Calculated properties

fluorite-type PtIn2 by SevenNet-l3i5 (machine-learned potential) -> mean atomic volume 22.7 Å³/atom; vs observed: volume = 21.48 Å³/atom (diffraction)
zinc blende BSb by AM05 -> mean atomic volume 17.9 Å³/atom
CdZnSe2(11-20) surface (P3m1), 6.2 Å film by DFT (PBEsol) -> VBM depth below vacuum 5.86 eV
KRbSn2O3 (R-3m), neutral tin monovacancy (VSn), 28-atom cell, from the pure elements by DFT (PBEsol) -> E_form 4.38 eV
HfO2, (001)-oriented film, about 10 Å thick by r2SCAN meta-GGA -> electron affinity (EA) 2.00 eV
FeB-type YPt(001) surface, 11.0 Å film by DFT (PBEsol) -> surface formation energy 1.54 J/m²
In3TeSeS (Cm), sheet, 3 layers by DFT-LDA (remark: doubtful) -> electron affinity (EA) 4.80 eV
MgZnTe2 (P-4m2), arsenic incorporated on the tellurium sublattice (AsTe), 1 in 16 by PET-OMat-S+D3(BJ) (machine-learned potential) -> substitutional energy 1.09 eV
KBiS2(11-20) surface (R-3m), 10.2 Å film by DFT-LDA -> electron affinity (EA) 3.47 eV
Ni3Sn (Pmmn), (100) surface, 6.3 Å film by DFT (PBE) -> work function Φ 4.84 eV
Hf8Zr4Al3Ga (Fmm2) by r2SCAN meta-GGA -> mean atomic volume 20.8 Å³/atom
InGaMgO4 (R3m), (11-20) surface, 8.4 Å film by r2SCAN meta-GGA -> electron affinity (EA) 3.93 eV
C15 MgZn2 by revPBE -> DOS within ~0.4 eV of E_F 0.307 states/eV per atom
rutile-type WO2(100) surface, 7.5 Å film by DFT (PBE) -> average nearest-neighbour interatomic distance 1.954 Å, slab thickness between the outermost nuclei 7.630 Å, minimum nearest-neighbour distance 1.904 Å
fluorite CeO2(111) surface, 6.3 Å film by PBE+D3(BJ) -> VBM depth below vacuum 6.25 eV; vs observed: CeO2 (Fm-3m): ionisation energy = 7.55 eV (film, (111) face, photoelectron spectroscopy)
galena (PbS), (001) surface plane, 12.0 Å film by DFT-LDA -> electron affinity (EA) 3.61 eV; vs observed: PbS (Fm-3m): electron affinity = 4.6 eV (300 K)
KCoMnAs2 (I-4m2), neutral manganese monovacancy (VMn), 25-atom cell by DFT (PBEsol) (remark: doubtful) -> average outward movement of the atoms coordinating the defect site -0.275 Å, maximum host-atom displacement 0.304 Å
BaAl4(100) surface (I4/mmm), 6.9 Å film by DFT (PBE) (remark: doubtful) -> DOS within ~0.2 eV of E_F 0.662 states/eV per atom
ScGaAlN3 (P3m1), (11-20) surface, 6.4 Å film by r2SCAN meta-GGA -> VBM depth below vacuum 4.77 eV
AuCuSn8 (C222), Sb substituting for Sn (site 2 of 2), 12.5% Sb by PBE+D3(BJ) -> DOS within ~0.4 eV of E_F 0.433 states/eV per atom
ReO3-type MoO3 (Pm-3m), neutral interstitial copper atom (Cu_i), 32-atom cell by DFT (PBEsol) -> maximum host-atom displacement 0.040 Å
Ti2PdZn (P4mm) by DFT (PBE) -> DOS within ~0.4 eV of E_F 0.698 states/eV per atom
VW2NbS8 (Pmm2), phosphorus incorporated on the sulfur sublattice (P_S) (site 3 of 4), 1 in 16 by MACE-MPA-0 (machine-learned potential) (remark: doubtful: it includes the strain energy of another functional's geometry) -> substitutional energy 1.33 eV
Li2Mg (Cmcm) by DFT (PBEsol) -> DOS within ~0.4 eV of E_F 0.486 states/eV per atom